First-principles data

Mo3 Ru1 in P2_1/m was studied in DFT (PBEsol), where its density of states within about 0.2 eV of the Fermi level equals 0.936 states/eV per atom.
Within GAM, Co4 Fe4 Mn1 Ni1 in P4mm is found to have a density of states within about 0.2 eV of the Fermi level of 1.007 states/eV per atom, a spin polarisation near the Fermi level of -63.51 % and a largest spin moment on one atom of 3.057 μB.
Within r2SCAN meta-GGA, indium monobismuthide (InBi) in P4/nmm (+1.5% biaxial strain in the (100) plane) is found to have a density of states within about 0.2 eV of the Fermi level of 0.252 states/eV per atom, a mean Fermi velocity of 5.850 10⁵ m/s, an energy relative to the unstrained cell of 1.147 meV/atom and a mean in-plane stress, positive in tension of 0.525 GPa.
La4GeAsTe2 in P2/m (+1% biaxial strain in the (010) plane, other dimensions held) was studied in DFT (PBEsol), where its density of states within about 0.2 eV of the Fermi level equals 0.343 states/eV per atom, its energy relative to the unstrained cell equals 2.776 meV/atom and its mean in-plane stress, positive in tension equals 1.401 GPa.
RuNiCu5Al in Pmm2 (at 2 GPa) was studied in DFT-LDA, where its density of states within about 0.2 eV of the Fermi level equals 0.757 states/eV per atom.
Within r2SCAN meta-GGA, Fe2 Hf4 Ir1 Rh1 in P4/mmm is found to have a density of states within about 0.2 eV of the Fermi level of 0.415 states/eV per atom, a spin polarisation near the Fermi level of 61.63 % and a largest spin moment on one atom of 1.619 μB.
Within DFT (PBEsol), gamma′-trinickel aluminide in Pm-3m (+0.8% uniaxial strain along [111]) is found to have a density of states within about 0.2 eV of the Fermi level of 0.899 states/eV per atom, a mean Fermi velocity of 2.369 10⁵ m/s, a spin polarisation near the Fermi level of -38.22 %, a largest spin moment on one atom of 0.255 μB, an energy relative to the unstrained cell of 0.759 meV/atom and a uniaxial stress, positive in tension of 2.774 GPa. Experimentally, unstrained Ni3Al (cubic Cu3Au type (L1_2), Pm-3m) has an ordered moment of 0.075 μB (for Ni, magnetisation).
Bi2 Hf4 In1 Zr2 in Amm2 was studied in HSE06 hybrid DFT, where its density of states within about 0.2 eV of the Fermi level equals 0.288 states/eV per atom.
Ge2 La3 Pd2 in Immm was studied in r2SCAN+rVV10, where its density of states within about 0.2 eV of the Fermi level equals 0.753 states/eV per atom.
Within OFR2, Co1 Nb1 Sn1 in P-62m is found to have a density of states within about 0.2 eV of the Fermi level of 0.838 states/eV per atom.
Sn2ZrS3Te3 in P3m1 was studied in rev-vdW-DF2, where its density of states within about 0.2 eV of the Fermi level equals 0.349 states/eV per atom.
Within DFT (PBEsol), ordered Sn2Ge0.5Si0.5C in Pm (at 4 GPa) is found to have a density of states within about 0.2 eV of the Fermi level of 0.245 states/eV per atom.
Within r2SCAN meta-GGA, Ti3Co2NiSi3 in Cm (+1.5% biaxial strain in the (001) plane, other dimensions held) is found to have a density of states within about 0.2 eV of the Fermi level of 0.610 states/eV per atom, an energy relative to the unstrained cell of 6.470 meV/atom and a mean in-plane stress, positive in tension of 4.939 GPa.
α-Sn in Fd-3m was studied in AM05, where its density of states within about 0.2 eV of the Fermi level equals 0.068 states/eV per atom.
Al3 Y2 in Cmcm (on the lattice of Y2Ga3) was studied in HSE06 hybrid DFT, where its density of states within about 0.2 eV of the Fermi level equals 0.488 states/eV per atom.
Within MVS, C4 Lu1 Mn4 Sc1 in F222 (+3.6% biaxial strain in the (001) plane, other dimensions held) is found to have a density of states within about 0.2 eV of the Fermi level of 0.792 states/eV per atom.
Within MS-PBEl, Hf1 O1 Y3 in Pm-3m is found to have a density of states within about 0.2 eV of the Fermi level of 1.239 states/eV per atom.
Ge1 Ta1 in Fm-3m was studied in TPSS, where its density of states within about 0.2 eV of the Fermi level equals 0.625 states/eV per atom and its mean Fermi velocity equals 5.875 10⁵ m/s.
Ag2 Mn1 in C2/m was studied in DFT (PBEsol), where its density of states within about 0.2 eV of the Fermi level equals 0.558 states/eV per atom and its largest spin moment on one atom equals 3.777 μB.
Nb6MoPd in I4/mmm (-1% biaxial strain in the (110) plane) was studied in DFT (PBEsol), where its density of states within about 0.2 eV of the Fermi level equals 0.771 states/eV per atom, its energy relative to the unstrained cell equals 3.128 meV/atom and its mean in-plane stress, positive in tension equals -2.709 GPa.
Within LAK, Ba2 Hf1 O6 Ta1 in P4/mmm (+2% biaxial strain in the (110) plane, other dimensions held) is found to have a density of states within about 0.2 eV of the Fermi level of 0.265 states/eV per atom.
Within DFT (PBEsol), Cr1 Ru1 V6 in Cmmm (at 5 GPa) is found to have a density of states within about 0.2 eV of the Fermi level of 1.048 states/eV per atom.
Within r2SCAN meta-GGA, D022-TiNi3 is found to have a density of states within about 0.2 eV of the Fermi level of 0.716 states/eV per atom and a mean Fermi velocity of 2.397 10⁵ m/s.
Ta1 Ti2 W6 in C2/m was studied in DFT (PBEsol), where its density of states within about 0.2 eV of the Fermi level equals 0.812 states/eV per atom, its shear modulus (Hill average) equals 90.38 GPa, its Young's modulus (Hill average) equals 242.6 GPa, its Poisson's ratio (Hill average) equals 0.342, its longitudinal speed of sound in a polycrystal equals 4.829 km/s and its transverse speed of sound in a polycrystal equals 2.367 km/s.
Within DFT (PBEsol), Ti3Mo4 in I4/mmm (+0.8% biaxial strain in the (001) plane) is found to have a density of states within about 0.2 eV of the Fermi level of 1.085 states/eV per atom, an energy relative to the unstrained cell of 2.094 meV/atom and a mean in-plane stress, positive in tension of 2.735 GPa.
Within r2SCAN meta-GGA, MgYNi4 in F-43m (-1% uniaxial strain along [110]) is found to have a density of states within about 0.2 eV of the Fermi level of 0.756 states/eV per atom, an energy relative to the unstrained cell of 0.746 meV/atom and a uniaxial stress, positive in tension of -1.682 GPa.
Cr1 Mo1 N4 V2 in P-6m2 was studied in HSE06 hybrid DFT, where its density of states within about 0.2 eV of the Fermi level equals 0.341 states/eV per atom, its shear modulus (Hill average) equals 269.5 GPa, its Young's modulus (Hill average) equals 653.7 GPa, its elastic constant C11 equals 673.4 GPa, its elastic constant C12 equals 195.9 GPa and its elastic constant C13 equals 199.9 GPa.
Within r2SCAN meta-GGA, CoRh4 in I4/m (on the lattice of IrRh4) is found to have a density of states within about 0.2 eV of the Fermi level of 1.264 states/eV per atom, a spin polarisation near the Fermi level of -2.58 %, a shear modulus (Hill average) of 101.2 GPa, a Young's modulus (Hill average) of 258.3 GPa, an elastic constant C11 of 287.4 GPa and an elastic constant C12 of 99.68 GPa.
Within HSE06 hybrid DFT, Ge2 La1 Ni1 Ru1 in I-4m2 is found to have a density of states within about 0.2 eV of the Fermi level of 0.296 states/eV per atom.
Pd4 W1 in I4/m was studied in r2SCAN meta-GGA, where its density of states within about 0.2 eV of the Fermi level equals 0.691 states/eV per atom.
Within r2SCAN meta-GGA, LaRuC2 in Cmcm (+4.5% shear strain between [001] and [100]) is found to have a density of states within about 0.2 eV of the Fermi level of 0.486 states/eV per atom, an energy relative to the unstrained cell of 10.22 meV/atom and a shear stress of 5.019 GPa.
Mo3 Nb1 Ti2 in R-3m was studied in DFT (PBEsol), where its density of states within about 0.2 eV of the Fermi level equals 0.654 states/eV per atom, its shear modulus (Hill average) equals 65.23 GPa, its Young's modulus (Hill average) equals 175.8 GPa, its elastic constant C11 equals 292.4 GPa, its elastic constant C12 equals 158.1 GPa and its elastic constant C13 equals 135.3 GPa.